Benchmark for CaMnP2O7 (P-1)

Volume
- calculated, r²SCAN+U: 11.84 Å³/atom
- calculated, PBE+U: 12.4 Å³/atom
- expt.: 11.81 Å³/atom (diffraction)